Within DFT-PBE, LiLa2Ni2 (P4/mbm, tetragonal) is found to have a highest spin moment of any atom of 0.000 μB. Mn2TiSnO6 (R3, rhombohedral) was studied in PBE+U, where its highest spin moment of any atom equals 4.487 μB. Nb2Co3Ge (P6_3/mmc, hexagonal) was studied in DFT-PBE, where its highest spin moment of any atom equals 0.000 μB. K2AgFeF6 (Fm-3m) was studied in DFT-PBE (remark: not the ground state), where its highest spin moment of any atom equals 4.114 μB. A sheet of IrRuCl6 (+1% uniaxial strain along a shortest lattice vector) was studied in hybrid DFT (HSE06), where its highest spin moment of any atom equals 0.873 μB. Within DFT-PBE, Mg13Ni12Al4 (I-43m, cubic) is found to have a highest spin moment of any atom of 0.000 μB. Within DFT (r2SCAN), NaZnCoF6 (P4_2nm, tetragonal) is found to have a highest spin moment of any atom of 3.240 μB. Within PBE+U, Mn2Ni2Ta2O9 (P-3c1) is found to have a highest spin moment of any atom of 4.580 μB. Experiment gives BaMoP2O8 (C2/m) an ordered moment of 1.42 μB (monoclinic yavapaiite-type, for Mo, 1.5 K, neutron powder diffraction). BaMoP2O8 (C2/m, monoclinic) was studied in hybrid DFT (HSE06), where its highest spin moment of any atom equals 1.708 μB. Cu3V2MnO6 (C2/m, monoclinic) was studied in PBE+U, where its highest spin moment of any atom equals 4.130 μB. Within hybrid DFT (HSE06), KMnP2S7 (C2, monoclinic) is found to have a highest spin moment of any atom of 3.829 μB. Within DFT-PBE, MnFePd (I4mm, tetragonal) (+3.6% shear strain between [001] and [100]) (remark: doubtful: differences from other cells or methods may come from unequal k-meshes, smearings or other settings) is found to have a highest spin moment of any atom of 2.547 μB. Li4CuCoO4 (P2/m, monoclinic) (+0.5% biaxial strain in the (001) plane) was studied in RPBE, where its highest spin moment of any atom equals 1.037 μB. CaCuF4 (I4/mcm, tetragonal) (on the lattice of CaFeF4) was studied in DFT-PBE, where its highest spin moment of any atom equals 0.792 μB. Ag2Hf2MnF14 (C2/m) was studied in PBE+U, where its highest spin moment of any atom equals 4.470 μB. SrGdAgGe3 (Fddd, orthorhombic) was studied in PBE+U, where its highest spin moment of any atom equals 6.950 μB. BaSrFeBiO6 (F-43m, cubic) (+1% uniaxial strain along [110]) was studied in DFT (r2SCAN) (remark: not the ground state), where its highest spin moment of any atom equals 2.612 μB. Ca2FeIn2O6 (C2/m, monoclinic) was studied in PBE+U, where its highest spin moment of any atom equals 4.160 μB. Within DFT-PBE, Li4RuIrO6 (C2, monoclinic) (+1.6% biaxial strain in the (010) plane) is found to have a highest spin moment of any atom of 1.666 μB, a total energy per atom referenced to zero strain of 2.214 meV atom⁻¹ and a mean in-plane normal stress in the tension-positive convention of 2.714 GPa. KTlCr2F6 (Fm-3m, cubic) (+3% biaxial strain in the (001) plane) was studied in DFT-PBEsol, where its highest spin moment of any atom equals 3.698 μB, its total energy per atom referenced to zero strain equals 9.002 meV atom⁻¹ and its mean in-plane normal stress in the tension-positive convention equals 3.526 GPa. MnCr2VO8 (C2/m) was studied in PBE+U, where its highest spin moment of any atom equals 2.890 μB. When FePO4 (Pnma) is measured, the ordered moment is 4.15 μB (for Fe, at 2 K, by neutron diffraction, on a powder). α-quartz-type FePO4 (P3121) was studied in PBE0 (remark: not the ground state), where its highest spin moment of any atom equals 4.205 μB. Ba2VNbO6 (P4/mmm, tetragonal) was studied in DFT-PBE (remark: doubtful), where its highest spin moment of any atom equals 1.337 μB. Rb2MnFe3F10 (P-1, triclinic) was studied in PBE+U, where its highest spin moment of any atom equals 4.670 μB.